First-principles data

With r²SCAN, we obtain for BeAg2TiSe4 (space group I-4) (at 2 GPa) a calculated minimum vertical band gap of 1.610 eV.

With MACE-MPA-0 (machine-learned potential), we obtain for strontium carbonate (space group R3m, #160) (-0.75% isotropic strain within the (11-20) plane) a total energy per atom referenced to zero strain of 0.462 meV atom⁻¹ and a mean in-plane stress σ∥ (positive = tensile) of -0.733 GPa.

Calculations on Ag1 Ni1 Sc2 (space group Fm-3m, #225) with LDA yield a density of states N(E) averaged over approximately EF ± 0.2 eV of 0.769 states/eV per atom and an avg. Fermi velocity vF of 4.633 10⁵ m/s.

Calculations on Ge2 Ni1 Pd2 Ru1 (space group P-4m2, #115) (uniaxial ε_[001] = +1.5%, ε⊥ = 0) with HSE yield a density of states N(E) averaged over approximately EF ± 0.2 eV of 0.471 states/eV per atom.

With GGA-PBEsol, we obtain for Cd3HgTe4 (space group R3m) (at 0.5 GPa) (remark: without LO-TO splitting) an ω_max(Γ) of 157 cm⁻¹.

Calculations on C1 Ge4 Si1 Sn2 (space group Fmm2, #42) with LDA yield a density of states N(E) averaged over approximately EF ± 0.4 eV of 0.060 states/eV per atom.

With DD-r2SCANH, we obtain for Cd2 Mg1 Te4 Zn1 (space group Cm, #8) a calculated bandgap of 2.32 eV.

Calculations on Ba5 Se4 Sr1 Te2 (space group C2/m, #12) with HSE yield a formation enthalpy of -2.19 eV per atom.

With GGA-PBEsol, we obtain for Ge1 Ru2 Si1 Y1 (space group I4mm, #107) (remark: doubtful: the average over energy may be far from the value at the Fermi level itself, and can even change the other way) a density of states N(E) averaged over approximately EF ± 0.2 eV of 0.540 states/eV per atom.

With rVV10, we obtain for Co2 Mo1 Ta1 W2 (space group Fmm2, #42) a cell volume per atom of 14.8 Å³/atom.

With r²SCAN, we obtain for Mo2 P4 Ta1 Ti1 (space group Amm2, #38) a room-temperature resistivity of 33.7 uOhm cm.

With HSE, we obtain for ordered Al0.75Ga0.25N (space group P-43m, #215) a calculated bandgap of 4.66 eV. As measured, Al0.75Ga0.25N (alloy, wurtzite, P63mc) has a band gap of 5.25 eV (film, 300 K, deep-UV photoluminescence).

Calculations on magnesium metavanadate (space group C2/m, #12) (-1.6% isotropic strain within the (010) plane) with PBEsol+DMFT yield a maximum dynamically screened moment of a d shell in the paramagnetic state of 0.021 Bohr magnetons and a maximum instantaneous local moment of a d shell of 1.462 Bohr magnetons.

Calculations on Ca1 O7 Si2 Zr1 (space group C2, #5) with MGGAC yield a calculated minimum vertical band gap of 5.598 eV.

With r²SCAN, we obtain for Ge1 Si1 Ta2 Zr2 (space group P4mm, #99) a lowest ω_opt(Γ) (< 0 if imaginary) of 45.01 cm⁻¹.

Calculations on Ni2 P2 Zr1 (space group I4/mmm, #139) ((100)-plane biaxial strain: +1%, cell clamped out of plane) with MS-B86bl yield a density of states N(E) averaged over approximately EF ± 0.2 eV of 0.367 states/eV per atom, a total energy per atom referenced to zero strain of 3.478 meV atom⁻¹ and a mean in-plane stress σ∥ (positive = tensile) of 4.178 GPa.

With r²SCAN, we obtain for Al1 In2 Sb3 (space group Cmc2_1, #36) a lowest ω_opt(Γ) (< 0 if imaginary) of 36.33 cm⁻¹, a mean κ_lat (T = 300 K) of 11.42 W m⁻¹ K⁻¹ and an orientation-averaged phonon thermal conductivity at 300 K for isotopically pure material of 11.48 W m⁻¹ K⁻¹.

Calculations on Al1 Cr2 Fe1 (space group Pmmm, #47) (-1.2% isotropic strain within the (001) plane) with GGA-PBEsol (remark: doubtful) yield a lowest ω_opt(Γ) (< 0 if imaginary) of 122.2 cm⁻¹.

Calculations on AuCuGa2O4 (space group P-6m2) with r²SCAN yield a formation enthalpy of -1.42 eV per atom.

Calculations on Ag1 Ba1 Ga3 (space group I4mm, #107) (+1.6% isotropic strain within the (001) plane) with r2SCAN+D3(BJ) yield a cell volume per atom of 22.9 Å³/atom.

With HSE, we obtain for Al1 As4 Ga2 In1 (space group Pmm2, #25) (+2.4% isotropic strain within the (100) plane) a calculated bandgap of 0.84 eV.

Calculations on RbIn2 (space group Imma) with GGA-PBEsol yield a lowest ω_opt(Γ) (< 0 if imaginary) of 51.49 cm⁻¹.

Calculations on B1 Ba1 Ge2 Ru2 (space group P4/mmm, #123) with PET-OMAD-S (machine-learned potential) yield a formation enthalpy of -0.44 eV per atom.

Calculations on Au2 Ga1 Sn1 Sr1 (space group I-4m2, #119) with GGA-PBEsol (remark: without LO-TO splitting) yield an ω_max(Γ) of 159 cm⁻¹.